Computed values

orthorhombic Mo2Fe2O9 (Immm) by r2SCAN+U → theoretical band gap 3.0 eV
cubic Tl3SbS4 (I-43m) by HSE06 → theoretical band gap 1.9 eV
tetragonal CuMgRbC4 (I-4m2) by DD-r2SCANH with spin-orbit coupling → theoretical band gap 4.9 eV
UO2(OH)2·H2O (C2/c) by r2SCAN+rVV10 → theoretical band gap 2.9 eV
hexagonal SnPdNp (P-62m) by PBE → theoretical band gap 0.0 eV
ReTeS (F-43m) by HSE06 → theoretical band gap 0.6 eV
KTlPb2S3 (Pm) by r2SCAN+rVV10 → theoretical band gap 0.7 eV
monoclinic V2TiO7 (P2_1/m) by HSE06 → theoretical band gap 3.5 eV
rhombohedral WKF7 (R3) by HSE06 → theoretical band gap 6.4 eV
orthorhombic WTa2LiB6 (Amm2) by PBE → theoretical band gap 0.0 eV
cubic ZrOs2Si (Fm-3m), non-spin-polarized by r²SCAN → theoretical band gap 0.7 eV
orthorhombic Pd2MgCs2Se4 (Fmmm) by HSEsol → theoretical band gap 1.6 eV
ScAl(OH)6 (R-3) by DD-r2SCANH → theoretical band gap 9.3 eV
hexagonal Sn6Ir7 (P-62m) by PBE → theoretical band gap 0.0 eV
CeIr5Ge2 (Immm) by r²SCAN → theoretical band gap 0.0 eV
tetragonal TiFe2Si (P4/mmm) by r²SCAN → theoretical band gap 0.0 eV; vs experiment: TiFe2Si (full Heusler L2_1, Fm-3m): band gap 0.4 eV (film, 300 K, optical absorption)
double perovskite OsCuSr2O6 by r²SCAN → theoretical band gap 0.0 eV
trigonal NiZn2F6 (P-31m) by r2SCAN+rVV10 → theoretical band gap 3.5 eV
monoclinic CaCu3O6H6Cl2 (C2) by r2SCAN+rVV10 → theoretical band gap 1.6 eV
BiScS3 (R3c) by HSE06 → theoretical band gap 2.4 eV
trigonal Ca7N (P-3m1) by r2SCAN+rVV10 → theoretical band gap 0.0 eV
triclinic Bi2Si2O7 (P-1) by DD-r2SCANH with spin-orbit coupling → theoretical band gap 5.4 eV
orthorhombic GeO2 (Pnma) by HSE06 → theoretical band gap 5.0 eV; vs experiment: GeO2 (rutile, P42/mnm): band gap 4.68 eV
tetragonal Fe2ThB2 (I4/mmm) by PBE → theoretical band gap 0.0 eV